Crystal & Symmetry & Case & measured & Theory & Remark & Result \\
\hline
NiO7W2 & P-1, No. 2 & - & - & r2SCAN+U+rVV10 & - & formation energy per atom -2.0 eV per atom \\
O4Sn2Zr & C2/m, No. 12 & - & - & r2SCAN+rVV10 & - & rigidity modulus 31 GPa; modulus of elasticity 74 GPa \\
Gd2NF3 & Ibam & (110) surface & - & r2SCAN meta-GGA & - & valence band maximum below the vacuum level 4.3 eV \\
AlGe2Ni & P-3m1, No. 164 & - & - & r2SCAN meta-GGA & - & formation energy per atom -0.3 eV per atom \\
LiN4Nb2Ta & Pbcn, No. 60 & - & - & r2SCAN meta-GGA & - & ρ 8.82 g/cm³; energy above the lowest-energy combination of other phases -40 meV atom⁻¹; crystal binding energy relative to isolated atoms 6.58 eV per atom \\
CoGaSe3 & P-3m1, No. 164 & - & - & r2SCAN+rVV10 & - & ρ 5.94 g/cm³; crystal binding energy relative to isolated atoms 3.69 eV per atom; total density of states (TDOS) at E_F 0.226 per eV per atom \\
ClF6Sc & Cmcm, No. 63 & - & - & r2SCAN meta-GGA & - & average volume per atom 16 Å³ per atom \\
Ga2Se5Zn2 & Pm, No. 6 & no spin & - & r2SCAN+rVV10 & - & formation energy per atom -0.7 eV per atom \\
RbNdTa2O6 & Pmma & - & - & r2SCAN meta-GGA & - & formation energy per atom -2.9 eV per atom \\
BaS3Zn2 & Pca21, No. 29 & - & - & r2SCAN meta-GGA & - & formation energy per atom -1.4 eV per atom \\
Al2CaF8 & P21/m, No. 11 & - & - & GGA-PBEsol & - & average volume per atom 11 Å³ per atom \\
AlMgSb & P3, No. 143 & - & - & r2SCAN+rVV10 & - & average volume per atom 25 Å³ per atom \\
CrNb3Se8 & P-3m1, No. 164 & - & - & r2SCAN+rVV10 & - & ρ 6.02 g/cm³; energy above the lowest-energy combination of other phases 39 meV atom⁻¹; crystal binding energy relative to isolated atoms 4.70 eV per atom; total density of states (TDOS) at E_F 0.39 per eV per atom \\
CaCoTe4Zn2 & P3m1, No. 156 & - & - & r2SCAN meta-GGA & - & formation energy per atom -0.7 eV per atom \\
CdGa2Bi2Se & P63mc & - & - & r2SCAN+rVV10 & - & ρ 6.80 g/cm³; energy above the lowest-energy combination of other phases 21 meV atom⁻¹; crystal binding energy relative to isolated atoms 2.75 eV per atom; total density of states (TDOS) at E_F 0.01 per eV per atom \\
Hf2Mn3Si & P63/mmc, No. 194 & (11-22)-oriented surface & - & r2SCAN meta-GGA & - & work function 3.9 eV \\
MnNiAs & F-43m & double counting: fixed, kelvin: 600 & - & PBEsol+DMFT at 600 K with a fixed double counting, paramagnetic & - & charge gap of the paramagnetic DMFT solution 0.0 eV; largest long-lived local moment of the paramagnet along a single axis from dynamical mean-field theory 3.70 Bohr magnetons; highest DMFT-calculated instantaneous local moment along the quantization axis 3.83 Bohr magnetons \\
GaO5ScTi & P212121, No. 19 & no spin & - & r2SCAN+U & - & average volume per atom 11 Å³ per atom \\
O3W & P63, No. 173 & - & O3W (P21/c): density = 7.16 g/cm³ (specific gravity), cohesive energy = 2439.8 kJ/mol (atomisation enthalpy at 298 K) & r2SCAN+rVV10 & - & ρ 6.61 g/cm³; energy above the lowest-energy combination of other phases 21 meV atom⁻¹; crystal binding energy relative to isolated atoms 6.52 eV per atom \\
BaFe2O4 & R-3m & - & BaFe2O4 (Cmc21): volume = 15.47 Å³/atom (diffraction) & r2SCAN meta-GGA & - & average volume per atom 24 Å³ per atom \\
I6InNiTl & P-1, No. 2 & - & - & r2SCAN+U+rVV10 & - & formation energy per atom -0.5 eV per atom \\
AlV(BO3)2 & R-3 & - & - & r2SCAN+U & - & formation energy per atom -2.8 eV per atom \\
AlMn2Ti & Fm-3m, No. 225 & - & - & r2SCAN meta-GGA & - & ρ 5.43 g/cm³; energy above the lowest-energy combination of other phases -10 meV atom⁻¹; crystal binding energy relative to isolated atoms 3.98 eV per atom; total density of states (TDOS) at E_F 0.82 per eV per atom \\
Au3In2PdTi2 & P-4m2, No. 115 & - & - & r2SCAN meta-GGA & - & average volume per atom 18 Å³ per atom \\
Co3S5Ti & P-3m1, No. 164 & - & - & r2SCAN+rVV10 & the magnetic order is undecided & magnetization M 0.0 μ_B/atom \\
AgLiTe & I-4c2, No. 120 & no spin & - & r2SCAN+rVV10 & - & bulk modulus B 40 GPa \\
Hf3CdB4 & R-3m & - & - & r2SCAN meta-GGA & - & average volume per atom 13 Å³ per atom \\
CuI6MoV & P42/m, No. 84 & - & - & r2SCAN+U+rVV10 & - & ρ 5.18 g/cm³ \\
filled skutterudite As12CaFe4 & - & - & - & r2SCAN meta-GGA & - & formation energy per atom -0.3 eV per atom \\
LaMnAlO4 & Pnma & - & - & r2SCAN+U & the magnetic order is undecided & magnetization M 0.0 μ_B/atom \\
Ba3P4Y2 & C2/m, No. 12 & - & - & PET-MAD, harmonic, on a structure that the potential relaxed and DFT didn't & - & frequency of the softest zone-centre optic mode with a machine-learning interatomic potential (negative when imaginary) 9 cm⁻¹; maximum phonon frequency at Γ from a machine-learned interatomic potential (no NAC) 323 cm⁻¹; lowest cell-doubling zone-boundary phonon frequency (MLIP, imaginary modes shown as negative) -41 cm⁻¹; MLIP minimum phonon frequency ω_min (negative if imaginary, otherwise 0) -41 cm⁻¹; maximum phonon frequency (machine-learning potential) 323 cm⁻¹ \\
alpha-Ga2O3 & R-3c, No. 167 & - & Ga2O3 (C2/m): formation enthalpy = -2.26 eV/atom (298 K) & r2SCAN meta-GGA & - & formation energy per atom -2.1 eV per atom \\